Crystal, Space group, Method, Atomic volume [Å3/atom], observed
As2Rb8Te9, P-1, r2SCAN+rVV10, 37.7, -
Cs2PtSn, Cmcm, r2SCAN, 44.4, -
Mo3N4V, P63mc, PBE, 9.8, -
K2O3Pd, C2/m, PBE, 14.6, -
Co2NiSiTa2, C2/m, r2SCAN, 12.6, -
Ge2Sb2Te5, P3m1, r2SCAN, 31.2, -
Ac4O5Te, I-4m2, r2SCAN, 22.7, -
Rb4Te4Ti, I-42m, r2SCAN+rVV10, 54.0, -
Cs2CuTe4V, Fddd, PBE, 40.1, -
O4PtRh2, R-3m, r2SCAN+rVV10, 11.5, -
senarmontite (O3Sb2), -, PBE, 19.4, volume = 17.34 Å³/atom (diffraction)
Na3Se4Ta, I-43m, r2SCAN, 26.0, -
Ba2MgN2, Ibam, r2SCAN, 19.4, -
I6Pb2Pt, P21/c, r2SCAN+rVV10, 38.6, -
Gd2OsO7, Cc, r2SCAN, 16.5, -
AgAuSe, Imma, HSE06, 58.9, -
Al2Fe3Ge3, P-1, r2SCAN, 13.3, -
Fe6Co3Sn7, R-3m, PBE, 16.6, -
Mg2ReO4, Imm2, r2SCAN, 10.9, -
BF2Li3, P-6m2, r2SCAN+rVV10, 9.3, -
KFe5O6, P1, r2SCAN+U, 11.0, -
LiFeF4, P-421m, PBE+U, 11.4, -
BaF6LiRh, F-43m, r2SCAN, 14.1, -
RbPt4Si4, I4/m, r2SCAN, 18.4, -